Calculations on InS (space group P63/mmc) with PET-OMAD-S+D3(BJ) (machine-learned potential) yield a volume per atom of 24.7 Å³/atom. Measurements on InS (Pnnm) find a volume of 23.29 Å³/atom (diffraction). With vdW-DF-cx, we obtain for a neutral Ga vacancy in wurtzite GaN (space group P63mc) (36-atom cell) a theoretical largest gap near EF of 1.464 eV and a theoretical energy of the lowest unoccupied state relative to the highest occupied state of 0.031 eV. In experiments on undoped GaN (2H, P63mc), the band gap is 3.4 eV. With MACE-MPA-0 (machine-learned potential), we obtain for a chlorine-on-selenium substitution in monoclinic Pd2Te2SeS (space group Pm, monoclinic) (1 in every 4 substituted) a substitution energy of -0.26 eV. Calculations on monoclinic titanium tantalum silicide (Ti3TaSi8) (space group Cm, monoclinic) with GGA-PBEsol yield an a-axis length of 7.036 Å, a b of 7.148 Å and a unit cell dimension c of 6.947 Å.